Crystal; Space group; System; Theory; Result; expt.
rock-salt ScSe; Fm-3m; (001) surface, 10.8 Å film; r2SCAN meta-GGA; DOS within ~0.2 eV of E_F 0.585 states/eV per atom; -
Ca2Pt3O8; R-3m; neutral Cu interstitial, 26-atom cell, from the pure elements; DFT (PBE); formation enthalpy 2.0 eV; -
hexagonal potassium zinc antimonide KZnSb; P6̄m2; -; revPBE+D3(BJ); cell volume per atom 31 Å³/atom; KZnSb (P63/mmc): volume 31.24 Å³/atom (diffraction)
InCrO3; R3c; Co substituting for Cr, 1 in 8; DFT (PBEsol); "lattice constant a 5.247 Å; cell parameter along the c axis 13.55 Å; average distance from the dopant site to its 6 nearest neighbors 1.960 Å; change in average atomic volume -0.986 %"; -